Simulation summary

Ge2 O3 [R-3] was studied in vdW-DF, where its volume equals 14.9 Å³/atom.
Within MEAM (force field), Co1 Fe5 Mn2 [P-6m2] is found to have a volume of 11.8 Å³/atom.
Within r²SCAN, Pd8 Te1 [I4/mmm] is found to have a volume of 15.6 Å³/atom.
SrCuInS3 [P21/m] was studied in r2SCAN+D3(BJ)-ATM, where its volume equals 21.4 Å³/atom.
Ca6 Ge1 O2 Si1 [Fm-3m] was studied in BEEF-vdW, where its volume equals 21.4 Å³/atom.
Within PET-OMAD-S (machine-learned potential), Ba4Te3Se [Im-3m] is found to have a volume of 35.0 Å³/atom.
ordered CdS0.25Se0.75 [Amm2] was studied in PBEsol, where its volume equals 27.1 Å³/atom.
Within MACE-MPA-0 (machine-learned potential), Cd1 Ge1 Se4 Tl2 [I-42m] is found to have a volume of 29.1 Å³/atom.
Within HSE06, Ga4 Mo1 V1 Zr1 [I-4m2] is found to have a volume of 15.6 Å³/atom.
Within PBEsol, Ge1 Ni1 Sr2 [R3m] is found to have a volume of 30.4 Å³/atom.
Y2OBr2 [C2/m] was studied in rev-vdW-DF2, where its volume equals 25.3 Å³/atom.
Within SevenNet-l3i5 (machine-learned potential), ordered Hg0.5Zn0.5S [Pmc2_1] is found to have a volume of 23.4 Å³/atom.
YPo [Fm-3m] was studied in optB86b-vdW, where its volume equals 31.1 Å³/atom. Measurements on YPo (Fm-3m) find a volume of 30.53 Å³/atom (diffraction).
Within TPSS, Ca2 N3 Nb1 [C2/c] is found to have a volume of 15.5 Å³/atom.
Mg4Pd6SnPb [C2/m] was studied in r²SCAN, where its volume equals 16.7 Å³/atom.
Within r²SCAN, Cu2 In1 Sn1 [Pmc2_1] is found to have a volume of 17.8 Å³/atom.
Within r²SCAN, γ-nickel is found to have a volume of 10.5 Å³/atom. When Ni (Fm-3m) is measured, the volume is 10.94 Å³/atom (diffraction).
Pr2BiO2 [I4/mmm] was studied in PBEsol, where its volume equals 20.6 Å³/atom.
Ag1 Rh2 Si1 [P4/mmm] was studied in PBEsol, where its volume equals 13.8 Å³/atom.
Within SevenNet-0 (machine-learned potential), Ca2MgTe2S [Immm] is found to have a volume of 28.2 Å³/atom.
Within r²SCAN, dizirconium silicide [I4/mmm] is found to have a volume of 19.5 Å³/atom. Experimentally, Zr2Si (I4/mcm) has a volume of 19.39 Å³/atom (diffraction).
N1 V1 Zr3 [C2/m] was studied in PBEsol, where its volume equals 17.2 Å³/atom.
Sr4 Zn1 [I4/mmm] was studied in r2SCAN+rVV10, where its volume equals 43.8 Å³/atom.
barium hexafluorotitanate [R-3m] was studied in HSE06, where its volume equals 14.6 Å³/atom.
Within r²SCAN, As3 Fe2 Ge1 P5 Si7 [P1] is found to have a volume of 16.8 Å³/atom.
Within r²SCAN, Cu1 Si1 Zr1 [Pnma] is found to have a volume of 15.4 Å³/atom.
Within r²SCAN, zirconium germanate [P2_1/c] is found to have a volume of 11.0 Å³/atom. Experimentally, ZrGeO4 (I41/a) has a volume of 10.41 Å³/atom (diffraction).
Au5 Pt4 [I4/mmm] was studied in EAM (force field), where its volume equals 17.1 Å³/atom.
Within PET-OMAD-S (machine-learned potential), Hg1 Mg6 Se6 Te2 Zn1 [Cm] is found to have a volume of 27.5 Å³/atom.
CoPdNi3 [R3m] was studied in EAM (force field), where its volume equals 11.9 Å³/atom.
Ga5 Hf2 [P4/mbm] was studied in PBEsol, where its volume equals 18.0 Å³/atom.
BaSrV4Mo2O16 [C2/m] was studied in PBEsol, where its volume equals 15.2 Å³/atom.